Calculated properties

Calculations on Zr<sub>2</sub>Pt<sub>3</sub>S<sub>3</sub>Se<sub>7</sub> in P3m1, No. 156 with LDA yield a DOS near E<sub>F</sub> (about ±0.4 eV) of 0.179 states/eV per atom.
Calculations on NbMn<sub>3</sub>Ga<sub>2</sub>C<sub>2</sub> in P3m1, No. 156 (spins ferromagnetic) with SOGGA yield a DOS near E<sub>F</sub> (about ±0.4 eV) of 0.613 states/eV per atom, a spin polarization near the Fermi level of -11.02 % and a maximum atom-resolved spin moment of 2.144 μB.
Calculations on ordered Cu<sub>5</sub>Al<sub>0.5</sub>In<sub>0.5</sub> in P-62m, No. 189 (-2% biaxial strain in the (0001) plane) with optB88-vdW yield a DOS near E<sub>F</sub> (about ±0.4 eV) of 0.272 states/eV per atom.
With PBEsol, we obtain for ordered Hf<sub>0.75</sub>Ti<sub>0.25</sub>RhAs in Pm, No. 6 (on the lattice of Hf3TiRh4Si4) (remark: doubtful: the average over energy may be far from the value at the Fermi level itself, and can even change the other way) a DOS near E<sub>F</sub> (about ±0.4 eV) of 0.309 states/eV per atom.
Calculations on MnSi6 in Cmcm with PBEsol yield a DOS near E<sub>F</sub> (about ±0.4 eV) of 0.399 states/eV per atom.
Calculations on RuW<sub>3</sub>Ni<sub>2</sub>Ag<sub>2</sub>Al<sub>8</sub> in Fmmm, No. 69 (on the lattice of RuW3Ni2Cu2Al8) with r2SCAN+rVV10 yield a DOS near E<sub>F</sub> (about ±0.4 eV) of 0.409 states/eV per atom.
With PBEsol, we obtain for Zr<sub>4</sub>V<sub>5</sub> in I4/mmm, No. 139 (no spin) a DOS near E<sub>F</sub> (about ±0.4 eV) of 1.548 states/eV per atom and an energy relative to the ferromagnetically initialized configuration of 0.30 meV per V atom.
Calculations on Hf<sub>3</sub>WSi<sub>2</sub>C<sub>6</sub> in P3m1, No. 156 with r2SCAN+rVV10 yield a DOS near E<sub>F</sub> (about ±0.4 eV) of 0.308 states/eV per atom.
With PBEsol, we obtain for wolframite-type FeWO<sub>4</sub> (+2.25% biaxial strain in the (001) plane) a DOS near E<sub>F</sub> (about ±0.4 eV) of 0.468 states/eV per atom, a spin polarization near the Fermi level of -99.86 %, a maximum atom-resolved spin moment of 3.554 μB, a total energy per atom referenced to zero strain of 8.080 meV atom⁻¹ and a ⟨σ<sub>∥</sub>⟩ (tension positive) of 5.571 GPa. Experiment gives FeWO4 (P2/c) an ordered moment of 4.75 μB (for Fe, at 30 K, by neutron diffraction, on a powder).
With LDA, we obtain for Mg<sub>2</sub>ZnAl in Pm, No. 6 a DOS near E<sub>F</sub> (about ±0.4 eV) of 0.340 states/eV per atom.
Calculations on Sc4Ni6SiGe in P-3m1 (+1.6% uniaxial strain along [11-20]) with mBEEF yield a DOS near E<sub>F</sub> (about ±0.4 eV) of 0.560 states/eV per atom.
Calculations on ZnCuAg3 in Cm with PBEsol yield a DOS near E<sub>F</sub> (about ±0.4 eV) of 0.273 states/eV per atom.
Calculations on BaHg<sub>2</sub> in C2/c, No. 15 (on the lattice of BaZn2) with PBEsol yield a DOS near E<sub>F</sub> (about ±0.4 eV) of 0.581 states/eV per atom.
Calculations on Pt<sub>4</sub>NiAg in P4/mmm, No. 123 (spins ferromagnetic) with PBEsol yield a DOS near E<sub>F</sub> (about ±0.4 eV) of 1.211 states/eV per atom, a spin polarization near the Fermi level of -13.78 % and a maximum atom-resolved spin moment of 0.697 μB.
With PBEsol, we obtain for Mg<sub>4</sub>NiPtS<sub>8</sub> in C2/m, No. 12 (-0.8% uniaxial strain along [100]) (remark: doubtful: the average over energy may be far from the value at the Fermi level itself, and can even change the other way) a DOS near E<sub>F</sub> (about ±0.4 eV) of 0.370 states/eV per atom.
Calculations on Hf<sub>5</sub>Sb<sub>4</sub> in P6<sub>3</sub>/mcm, No. 193 with PBEsol yield a DOS near E<sub>F</sub> (about ±0.4 eV) of 0.555 states/eV per atom, a G<sub>VRH</sub> of 53.92 GPa, a Young's modulus (Voigt–Reuss–Hill average) of 140.9 GPa, an elastic constant C<sub>11</sub> of 194.9 GPa, an elastic constant C<sub>12</sub> of 102.4 GPa and an elastic constant C<sub>13</sub> of 68.54 GPa.
Calculations on AsO2 in Pmna (at 3 GPa) with r2SCAN-L yield a DOS near E<sub>F</sub> (about ±0.4 eV) of 0.021 states/eV per atom.
With SCAN+rVV10, we obtain for ordered SnS<sub>1.5</sub>Se<sub>0.25</sub>Te<sub>0.25</sub> in P3m1, No. 156 (on the lattice of Zr4S6SeTe) a DOS near E<sub>F</sub> (about ±0.4 eV) of 0.162 states/eV per atom.
With PBEsol, we obtain for Ca<sub>2</sub>NiO<sub>4</sub> in I4/mmm, No. 139 (spins alternating (101) planes) a DOS near E<sub>F</sub> (about ±0.4 eV) of 0.873 states/eV per atom, a maximum atom-resolved spin moment of 0.019 μB and a total energy relative to the FM-initialised calculation of -93.33 meV per Ni atom.
With r2SCAN+rVV10, we obtain for C14 YOs<sub>2</sub> in P6<sub>3</sub>/mmc, No. 194 (+1.2% biaxial strain in the (0001) plane) a DOS near E<sub>F</sub> (about ±0.4 eV) of 0.917 states/eV per atom.
With PBEsol, we obtain for Mg<sub>2</sub>Mo<sub>3</sub>O<sub>8</sub> in C2/m, No. 12 (remark: doubtful: two programs disagree under PBEsol) a DOS near E<sub>F</sub> (about ±0.4 eV) of 0.272 states/eV per atom.
Calculations on PtNi3 in I4/mmm (no spin) with PBEsol yield a DOS near E<sub>F</sub> (about ±0.4 eV) of 2.038 states/eV per atom and a total energy relative to the FM-initialised calculation of 40.86 meV per Ni atom.
With LDA, we obtain for ordered Sr<sub>1.5</sub>Ca<sub>0.5</sub>Au<sub>3</sub>Ag in F222, No. 22 (at 1 GPa) a DOS near E<sub>F</sub> (about ±0.4 eV) of 0.342 states/eV per atom.
Calculations on Cu12In3Sn in P4/mmm with r2SCAN+rVV10 yield a DOS near E<sub>F</sub> (about ±0.4 eV) of 0.281 states/eV per atom.
Calculations on Zr<sub>2</sub>IrCo in R-3m, No. 166 with r²SCAN yield a DOS near E<sub>F</sub> (about ±0.4 eV) of 0.501 states/eV per atom, a G<sub>VRH</sub> of 61.32 GPa, a Young's modulus (Voigt–Reuss–Hill average) of 164.2 GPa, an elastic constant C<sub>11</sub> of 254.3 GPa, an elastic constant C<sub>12</sub> of 129.6 GPa and an elastic constant C<sub>13</sub> of 125.3 GPa.
Calculations on TiRhP in Pnma, No. 62 (on the lattice of ZrRhP) with HSEsol yield a DOS near E<sub>F</sub> (about ±0.4 eV) of 0.232 states/eV per atom.
With r²SCAN, we obtain for B<sub>5</sub>AlP<sub>5</sub>As in P3m1, No. 156 (-3% uniaxial strain along [11-20]) a DOS near E<sub>F</sub> (about ±0.4 eV) of 0.101 states/eV per atom, a total energy per atom referenced to zero strain of 11.87 meV atom⁻¹ and a uniaxial stress (tension positive) of -9.594 GPa.
Calculations on Cu<sub>2</sub>CrSe<sub>4</sub> in Aem2, No. 39 with mBEEF yield a DOS near E<sub>F</sub> (about ±0.4 eV) of 0.569 states/eV per atom, a spin polarization near the Fermi level of 30.58 % and a maximum atom-resolved spin moment of 2.137 μB.
Calculations on Ta<sub>2</sub>MoPd<sub>9</sub> in P4/mmm, No. 123 (+1.2% biaxial strain in the (001) plane) with r²SCAN yield a DOS near E<sub>F</sub> (about ±0.4 eV) of 0.669 states/eV per atom, a spin polarization near the Fermi level of 39.22 % and a maximum atom-resolved spin moment of 2.625 μB.
With OFR2, we obtain for TaW<sub>3</sub>S<sub>7</sub>Te in P3m1, No. 156 (+3% uniaxial strain along [11-20]) a DOS near E<sub>F</sub> (about ±0.4 eV) of 0.205 states/eV per atom.
With SOGGA, we obtain for Ta3WB4 in Cm (Cm order) a DOS near E<sub>F</sub> (about ±0.4 eV) of 0.283 states/eV per atom.
Calculations on ZrSn<sub>3</sub>Se<sub>6</sub>Te<sub>2</sub> in P3m1, No. 156 with SCAN yield a DOS near E<sub>F</sub> (about ±0.4 eV) of 0.212 states/eV per atom.